Computed values

Within HSE06, CdAlPd2 [Fm-3m] is found to have a volume of 15.7 Å^3/atom.
Within PET-MAD-S 1.6 (machine-learned potential), CdPbAs2 [I-42d] is found to have a volume of 29.9 Å^3/atom.
Within HSE06, Cs2BiSbTe4 [Pm] (2/2 SL) is found to have a volume of 40.2 Å^3/atom.
When CdSe (P63mc) is measured, the volume is 28.05 Å³/atom (diffraction). cubic CdSe [F-43m] was studied in PBEsol, where its volume equals 28.2 Å^3/atom.